* Ge₂O₇Y₂ [C2/m]: HSE volume 14 Å³/atom; vs observed: Ge2O7Y2 (P41212): volume = 13.02 Å³/atom (diffraction)
* trigonal Se [P3₁21]: PET-MAD-S 1.6+D3(BJ) (machine-learned potential) volume 28 Å³/atom; vs observed: volume = 27.26 Å³/atom (diffraction)
* YHf2N3 [P-3m1]: MACE-MPA-0 (machine-learned potential) volume 12 Å³/atom
* NbO₃Sr [R3̄c]: TPSS volume 13 Å³/atom; vs observed: NbO3Sr (Pnma): volume = 13.07 Å³/atom (diffraction)
* In₆P₅Sb [C222]: PET-MAD-S 1.6 (machine-learned potential) volume 27 Å³/atom
* BCaN₃Sr₂ [P4/mmm]: r²SCAN volume 17 Å³/atom
* Sr2LuAsO6 [C2/m]: r²SCAN volume 13 Å³/atom
* Bi2Se2IBr [Pm], +2.4% uniaxial strain along [001]: rVV10 volume 34 Å³/atom
* As₃BGa₂ [I4̄m2]: r²SCAN volume 20 Å³/atom
* Sr2HgGe [I4/mmm]: MS-B86bl volume 31 Å³/atom
* CaLaZn₄ [F4̄3m]: N12 volume 20 Å³/atom
* Al₃CuNiPt [P4mm]: r²SCAN volume 13 Å³/atom